- B2Br3I3 in Pm, at 4 GPa: HSE06+D3 atomic volume 28 A^3/atom
- Fe4PtMn4 in I4/mmm: SevenNet-l3i5 (machine-learned potential) atomic volume 11 A^3/atom
- B2 AgSc in Pm-3m, +1% biaxial strain in the (001) plane: PBEsol atomic volume 19 A^3/atom; vs experiment: unstrained AgSc (Pm-3m): volume = 19.86 Å³/atom (diffraction)
- CsRb₂RhO₄ in #119: CHGNet 0.3.0 (machine-learned potential) atomic volume 23 A^3/atom
- GdBi₂O₄Cl in #123, -3% biaxial strain parallel to (001): PBEsol atomic volume 16 A^3/atom; vs experiment: unstrained GdBi2O4Cl (P4/mmm): volume = 16.75 Å³/atom (diffraction)
- Cu₃AgIn₅ in #119: PET-OMat-S (machine-learned potential) atomic volume 21 A^3/atom
- AuBe5-type UNi₅, +4.5% biaxial strain parallel to (111): PBEsol atomic volume 13 A^3/atom
- rhombohedral Bi: PBEsol atomic volume 34 A^3/atom; vs experiment: volume = 34.99 Å³/atom (4 K, diffraction)